Computed values

orthorhombic HfTi$_2$O (hafnium titanium oxide) (Cmmm, no. 65)
functional: r²SCAN
room-temperature resistivity: 23 μΩ-cm

trigonal Y$_2$MgS$_3$ (yttrium magnesium sulfide) (P$\bar{3}$m1, no. 164)
functional: PBEsol
room-temperature resistivity: 39 μΩ-cm

delta-hafnium mononitride
functional: PBEsol
room-temperature resistivity: 11 μΩ-cm
measured: resistivity = 33 μΩ cm (295 K, handbook value)

hexagonal Mg-Zn-Al compound Mg$_2$ZnAl$_3$ (P6$_3$/mmc, no. 194)
functional: r²SCAN
room-temperature resistivity: 11 μΩ-cm

orthorhombic Y-Rh-Sn compound Y$_2$Rh$_3$Sn$_5$ (Cmc2$_1$, no. 36)
functional: PBEsol
room-temperature resistivity: 42 μΩ-cm
measured: resistivity = 48 μΩ cm (polycrystal, 290 K, cast sample)

orthorhombic Sr-Zn compound SrZn$_5$ (Pnma, no. 62)
functional: r²SCAN
room-temperature resistivity: 37 μΩ-cm

orthorhombic ordered Ta$_{0.75}$Nb$_{0.25}$C (Cmmm, no. 65)
functional: r²SCAN
room-temperature resistivity: 23 μΩ-cm

rhombohedral HfNbC$_2$ (hafnium niobium carbide) (R$\bar{3}$m, no. 166)
functional: r²SCAN
room-temperature resistivity: 22 μΩ-cm

rhombohedral Na$_3$Pt$_7$B$_2$ (sodium platinum boride) (R$\bar{3}$m, no. 166)
functional: r²SCAN
room-temperature resistivity: 21 μΩ-cm

Hf5ZrN5 (C2/m)
functional: r²SCAN
room-temperature resistivity: 37 μΩ-cm

Nb2Co3Si (P63/mmc)
functional: PBEsol
room-temperature resistivity: 106 μΩ-cm

CaNiGe2 (Cmcm)
functional: r²SCAN
room-temperature resistivity: 22 μΩ-cm

tetragonal CaAu$_2$Si$_2$ (calcium gold silicide) (I4/mmm, no. 139)
functional: r²SCAN
room-temperature resistivity: 13 μΩ-cm

orthorhombic ScTi$_2$N$_3$ (scandium titanium nitride) (Immm, no. 71)
functional: r²SCAN
room-temperature resistivity: 19 μΩ-cm

BaPd2As2 (P4/mmm)
functional: r²SCAN
room-temperature resistivity: 27 μΩ-cm

hexagonal Mg-Ga compound Mg$_2$Ga (P$\bar{6}$2c, no. 190)
functional: PBEsol
room-temperature resistivity: 29 μΩ-cm

hexagonal Y-Rh-Au compound Y$_3$Rh$_2$Au$_3$ (P$\bar{6}$2m, no. 189)
functional: r²SCAN
room-temperature resistivity: 29 μΩ-cm

monoclinic AgBr$_2$ (silver bromide) (C2/m, no. 12)
functional: PBEsol
room-temperature resistivity: 80 μΩ-cm

rhombohedral Li-Sn compound Li$_4$Sn (R$\bar{3}$m, no. 166)
functional: PBEsol
room-temperature resistivity: 30 μΩ-cm

rocksalt neodymium antimonide
functional: PBEsol
room-temperature resistivity: 22 μΩ-cm

orthorhombic dinickel germanide
functional: r²SCAN
room-temperature resistivity: 22 μΩ-cm

rhombohedral Tm-Zn compound Tm$_2$Zn$_{17}$ (R$\bar{3}$m, no. 166)
functional: PBEsol
room-temperature resistivity: 18 μΩ-cm

cubic Y$_6$ScS$_8$ (yttrium scandium sulfide) (Fm$\bar{3}$m, no. 225)
functional: r²SCAN
room-temperature resistivity: 30 μΩ-cm

trigonal YZr$_2$N$_3$ (yttrium zirconium nitride) (P$\bar{3}$m1, no. 164)
functional: PBEsol
room-temperature resistivity: 15 μΩ-cm